Compound  Symmetry  Theory  Result  measured
SrSiN2  P21/c  HSE  theoretical electronic band gap 4.22 eV  optical gap 4.2 eV (roughly, at an unstated temperature)
monoclinic Mg2Ge3O8  C2/m  HSE  n-type Fermi surface complexity factor N_v*K* from HSE06 1; effective mass m* of electrons along the axis of smallest mass from the HSE06 hybrid functional 0.32 m0; m_e* (HSE06, heaviest direction) 0.43 m0; assured n-type complexity factor calculated with the HSE06 hybrid functional 1; assured conduction-band density of states effective mass at the HSE06 level 0.35 m0; min[E_CB2(k) − E_CB1(k)] for k near the CBM (HSE06, up to 5 eV) 3.18 eV  -
orthorhombic YInTe3  Ama2  G0W0 with spin-orbit coupling  theoretical electronic band gap 1.59 eV  -
cubic NiGaSn  F-43m  r²SCAN  ΔH_f -0.24 eV atom⁻¹  -